triclinic Ge₄S₇O (space group P1) by DFT-LDA -> conduction-band effective mass 0.76 m0
NbAu3 (space group R-3m) by DFT (PBEsol) -> electronic DOS in a window of about ±0.4 eV centered on the Fermi energy 1.662 states/eV per atom, largest normal-mode wavenumber at the simulation cell's Brillouin-zone center 145.9 cm-1
orthorhombic In₃AlN₃Sb (space group Pmm2) by r2SCAN meta-GGA -> crystallographic density D_x 6.176 g/cm^3, mean nearest-neighbor separation 2.140 Å, length of lattice vector a 3.677 Å, length of lattice vector b 7.262 Å, c lattice constant 5.389 Å, mean bond length between the N site and its 4 nearest neighbours 2.178 Å
hexagonal Mg₂TaAlB₈ (space group P6/mmm) by SevenNet-l3i5 (machine-learned potential) -> Voigt–Reuss–Hill shear modulus 58.00 GPa, isotropic Young's modulus in the Voigt–Reuss–Hill (VRH) scheme 154.5 GPa, elastic stiffness constant C11 400.2 GPa, elastic stiffness constant C12 87.98 GPa, elastic stiffness constant C13 35.04 GPa, elastic stiffness constant C33 290.4 GPa
cubic NbRhBi (space group F-43m) by HISS -> electronic DOS in a window of about ±0.4 eV centered on the Fermi energy 0.541 states/eV per atom, DOS spin polarization near E_F 91.10 %, maximum local spin moment 0.926 μB
trigonal Sc₃Ni₂Pt (space group P-3m1) by DFT (PBEsol) -> electronic DOS in a window of about ±0.4 eV centered on the Fermi energy 0.690 states/eV per atom, mixing energy relative to ScNi and ScPt in the Pm-3m structure -13.72 meV atom⁻¹
triclinic CdInAlSe₃Te (space group P1) by GW (G₀W₀@r²SCAN) -> theoretical electronic band gap 2.43 eV
Mg2Pd3Zn (space group P4/mmm) by HSE12 -> average volume per atom 15.2 Å3/atom
cubic Zr₃SnO₈ (space group P-43m) by HSE06+BSE -> E_b (lowest direct exciton) 0.674 eV, photon energy of the first optically allowed exciton resonance 5.208 eV, refractive index at 589 nm including excitonic effects 2.228
monoclinic Ag₂HgGeSe₃Te (space group Cm) by HSE06 hybrid DFT -> conduction-band effective mass 0.07 m0
BaSrGa4O8 (space group P-31m) by EV93 -> conduction-band effective mass 0.38 m0
Sn4S3SeTe4 (space group P3m1) by rVV10 -> bulk modulus K 35 GPa
ZrS2 (space group R-3m), at 0.5 GPa by rev-vdW-DF2 -> average volume per atom 22.7 Å3/atom
TaPd2Pt (space group P4/mmm) by MS-B86bl -> E_f -0.46 eV atom⁻¹
cubic Fr₂TlScCl₆ (space group Fm-3m) by DFT (PBEsol) -> E_f -1.91 eV atom⁻¹
cubic Ag₃SO₄F (space group P-43m) by HSE06 hybrid DFT -> E_f -0.97 eV atom⁻¹
rhombohedral LaFeO₃ (space group R-3c), -1% [0001] uniaxial strain by r2SCAN meta-GGA (remark: doubtful: the average over energy may be far from the value at the Fermi level itself, and can even change the other way) -> electronic DOS in a window of about ±0.2 eV centered on the Fermi energy 0.191 states/eV per atom
BaAuIn2Ge (space group I4mm) by r2SCAN meta-GGA -> crystallographic density D_x 8.141 g/cm^3, mean nearest-neighbor separation 2.859 Å, length of lattice vector a 4.705 Å, c lattice constant 11.73 Å, mean bond length between the In site and its 4 nearest neighbours 2.871 Å
hexagonal YSF (space group P-6m2) by DD-RSH-CAM -> theoretical lowest direct bandgap 3.223 eV
rhombohedral CoCN₂ (space group R-3m) by PET-OMat-S (machine-learned potential) -> average volume per atom 9.1 Å3/atom [expt.: CoCN2 (P63/mmc): volume = 10.49 Å³/atom (293 K, diffraction)]
orthorhombic HfTi₂Si₆ (space group C222) by DFT (PBEsol) (remark: without LO-TO splitting) -> highest optical phonon frequency at Γ 386 cm-1
orthorhombic Ti₂VSi₆ (space group C222) by HSE06 hybrid DFT -> theoretical electronic band gap 0.00 eV
orthorhombic SnCd₂Te₃ (space group Ama2) by HISS+SOC -> theoretical electronic band gap 0.00 eV
SiS (space group Cmc21), +3% biaxial strain in the (010) plane, other dimensions held by rVV10 -> mean nearest-neighbor separation 2.204 Å, min. S–1NN distance 2.204 Å, longest S bond length in the first coordination shell 2.204 Å